[MACE-MPA-0 (machine-learned potential)] NiRuIrSi3 (Pm, no. 6): lowest q = 0 optical phonon frequency ν_opt (minus sign if imaginary) = 66.15 1/cm
[HSE06] Ti4CoSe8 (C2/m): DOS within ~0.4 eV of EF = 0.252 states/eV per atom, spin polarisation of the electronic states near the Fermi level = -32.99 %, largest single-site spin moment (m_max) = 2.031 μ_B
[r²SCAN+rVV10] alpha-nickel molybdate (C2/m, no. 12): largest single-site spin moment (m_max) = 1.654 μ_B [experiment: ordered moment 1.62 μB (for Ni, 1.5 K, neutron powder diffraction)]
[HISS] C4H4N8 (P21/c, no. 14), pressure: 6 GPa: theoretical band gap = 3.4 eV